ordered Cd0.5Hg0.25Zn0.25Te (No. 156)
functional: PET-OMAD-S (machine-learned potential)
ΔHf: -0.31 eV atom⁻¹

BaZrN2 (barium zirconium nitride) (No. 122)
functional: DFT-PBEsol
direction-averaged hole mass mh (harmonic mean): 0.883 mₑ
modulus of rigidity (Hill average): 27.93 GPa
isotropic Young's modulus in the Voigt–Reuss–Hill (VRH) scheme: 75.56 GPa
single-crystal elastic constant C11: 182.2 GPa
single-crystal elastic constant C12: 67.57 GPa

CaAl (P63/mmc)
functional: MACE-MPA-0 (machine-learned potential)
remark: doubtful: it relaxed to a cell whose proportions differ from the given one's by over 8%
average volume per atom: 30.9 A^3/atom

YScTi intermetallic (No. 107)
functional: PBEsol+DMFT
calculated E_gap: 0.00 eV

YAgTe2 (C2/m)
functional: PET-OMAD-S (machine-learned potential)
ΔHf: -0.90 eV atom⁻¹

FK3Te (No. 221)
functional: DFT-PBEsol
remark: without LO-TO splitting
ω_max(Γ): 214 cm⁻¹

LaYNb2O8 (lanthanum yttrium niobium oxide) (No. 82)
functional: SevenNet-0 (machine-learned potential)
ΔHf: -3.12 eV atom⁻¹

Rb2NaAlCl6 (Fm-3m)
functional: DFT-PBEsol
average volume per atom: 25.4 A^3/atom

CsScS2 (C2/c)
functional: GW (G0W0@HSE06)
calculated minimum direct band gap: 5.071 eV

ZrVIr intermetallic (No. 74)
functional: DFT-r2SCAN
EPC constant λ: 0.435
electron MFP at 300 K: 4.573 nm

CuC2N2S2 (P-1)
functional: TASK
remark: not the ground state
magnetization M: 0.14 μB/atom

zinc-blende BeS (F-43m), -1% biaxial strain in the (110) plane
functional: OFR2
calculated minimum direct band gap: 5.749 eV

AlCdSbSe (No. 160)
functional: DFT-PBEsol
bulk modulus: 52 GPa

CdZn2S3 (cadmium zinc sulfide) (No. 156), at 1.5 GPa
functional: Stillinger-Weber (force field)
average volume per atom: 21.0 A^3/atom

BaCa4O5 (C2/m)
functional: DFT (LDA)
average volume per atom: 14.4 A^3/atom

GeIn2PbTe2 (No. 8), biaxial ε∥ = +3%, (001) plane
functional: rVV10
longest Ge bond length in the first coordination shell: 2.807 Å
εzz (z normal to the (001) plane): -2.082 %

La2Ir2Ag (Immm), on the lattice of La2Ir2Cu
functional: rev-vdW-DF2
average DOS within approximately ±0.2 eV of the Fermi level: 0.664 states/eV per atom

La2AuCu intermetallic (No. 6)
functional: DFT-PBEsol
average volume per atom: 25.4 A^3/atom

SrAg2Au (R3m)
functional: r²SCAN+SOC
ΔHf: -0.36 eV atom⁻¹

Cd5HgS6 (cadmium mercury sulfide) (No. 157)
functional: DFT-PBEsol
average volume per atom: 24.8 A^3/atom

alpha-quartz SiO2 (P3221)
functional: DFT-PBEsol
single-crystal elastic constant C33: 88.44 GPa
single-crystal elastic constant C44: 52.42 GPa
ν_VRH: 0.038
longitudinal sound velocity vl (polycrystalline): 5.646 km/s
polycrystalline transverse sound velocity: 3.914 km/s
Debye temperature from elastic constants: 540.3 K
experiment: C33 = 107.2 GPa (α-quartz, 298 K, constant electric field), C44 = 58.18 GPa (α-quartz, single crystal, 293 K, ultrasonic), Poisson's ratio = 0.08 (α-quartz, isotropic average), longitudinal speed of sound = 5760 m/s (quartz, single crystal, thickness oscillation of piezoelectric plate), transverse speed of sound = 4.09 km/s (295 K, Voigt-Reuss-Hill average of measured elastic constants), Debye temperature = 586 K (quartz, single crystal)

zinc blende BP (No. 216)
functional: rSCAN
average volume per atom: 11.6 A^3/atom
experiment: volume = 11.68 Å³/atom (diffraction)

Al2Se2Te (No. 109), under uniaxial strain of -4.5% in the [100] direction
functional: DFT-r2SCAN
static dielectric constant: 7.6

ordered MgSe0.25Te0.75 (No. 121), +1.6% equibiaxial strain in (001), other strain components zero
functional: DFT-r2SCAN
calculated E_gap: 2.75 eV

VWTaRu intermetallic (No. 216)
functional: DFT (LDA)
average volume per atom: 14.5 A^3/atom

IrNiPt2Ta2Zn2 (No. 21)
functional: AM05
ΔHf: -0.48 eV atom⁻¹

Ca2LiNTe (No. 123)
functional: LAK
ΔHf: -1.14 eV atom⁻¹

AgAlHg2SSe3 (No. 8)
functional: GW (G0W0@r²SCAN)
calculated minimum direct band gap: 1.033 eV

MgZr3N (Pmmm)
functional: DFT-HSE06
ΔHf: -0.77 eV atom⁻¹

TiPd2 intermetallic (No. 139)
functional: vdW-DF2
frequency of the lowest Γ-point optical mode (negative values denote imaginary frequencies): 114.4 cm⁻¹

CsLiS (cesium lithium sulfide) (No. 129)
functional: r²SCAN+D3(BJ)
calculated E_gap: 2.86 eV

Li2AuCu3 (P4/mmm), on the lattice of Pd2AuCu3
functional: DFT-r2SCAN
frequency of the lowest Γ-point optical mode (negative values denote imaginary frequencies): 71.67 cm⁻¹